Simulation summary

When trigonal Pd2In3 (P-3m1, no. 164) is calculated with HSE06+D3, the cell length a is 4.484 Å and the lattice parameter c is 5.466 Å. In experiments on it, a = 4.53, c = 5.5 Å (D5_13 type).

We ran MS2 on lorándite TlAsS2 and found that its cell length a is 6.171 Å, its cell parameter along the b axis is 11.384 Å, its lattice parameter c is 12.427 Å and its β angle is 104.63 deg.

We ran PBE0 on monoclinic Ba2ZnV2O8 (P21/c, no. 14) and found that its volume per atom is 15.3 Å3/atom. When it is measured, the volume is 15.12 Å³/atom (diffraction).

When Nd2Te3 (Pnma) is calculated with HSEsol, the cell length a is 12.195 Å, the cell parameter along the b axis is 4.379 Å and the lattice parameter c is 11.832 Å. In experiments on Nd2Te3 (Pnma), a = 12.186, b = 4.387, c = 11.869 Å (153 K, diffraction, on the paper's own axes).

When cubic Li2Pd3B (P4332, no. 212) is calculated with r²SCAN, the formation energy is -0.45 eV/atom.

When theta-CuAl2 (I4/mcm) is calculated with rev-vdW-DF2, the G_iso is 39.2 GPa, the isotropic modulus of elasticity E is 104 GPa, the aggregate Poisson's ratio is 0.326, the c11 is 176 GPa, the c12 is 63.6 GPa and the c13 is 56.2 GPa. Experimentally, it has a shear modulus of 41.4 GPa (4.2 K, ultrasonic pulse-echo), a Young's modulus of 105 GPa (body-centred tetragonal) and a Poisson's ratio of 0.34 (4.2 K, ultrasonic pulse-echo).

When montebrasite (LiAl(PO4)(OH)) is calculated with r²SCAN, the static dielectric constant is 6.9.

We ran B3LYP on spinel-type potassium tetracyanocadmate and found that its volume per atom is 25.4 Å3/atom. In the lab, it shows a volume of 24.06 Å³/atom (diffraction).

We ran r²SCAN on monoclinic KInSe2 (C2/c, no. 15) and found that its volume per atom is 32.2 Å3/atom. In the lab, KInSe2 (C2/c) shows a volume of 31.17 Å³/atom (diffraction).

When monoclinic KInS2 (C2/c, no. 15) is calculated with AM05, the volume per atom is 28.6 Å3/atom. As measured, KInS2 (C2/c) has a volume of 27.91 Å³/atom (diffraction).

We ran HSE06 with spin-orbit coupling on chalcopyrite lithium gallium telluride (on the r2SCAN+rVV10 structure) and found that its theoretical Eg (direct) is 2.37 eV. In experiments on it, the band gap is 2.41 eV (chalcopyrite, single crystal, 298 K).

We ran GGA-PBE on tetragonal ZrAu2 (I4/mmm, no. 139) and found that its volume per atom is 19.1 Å3/atom.